Computed values

* O$_4$STe$_3$Zr$_4$ (space group R3): DFT-PBE computed band gap 1.37 eV
* Ba$_2$O$_6$TiZr (space group P4/mmm): mBJ computed band gap 2.72 eV [experimental value: Ba2O6TiZr (alloy, Pm-3m): band gap = 3.3 eV (diffuse reflectance)]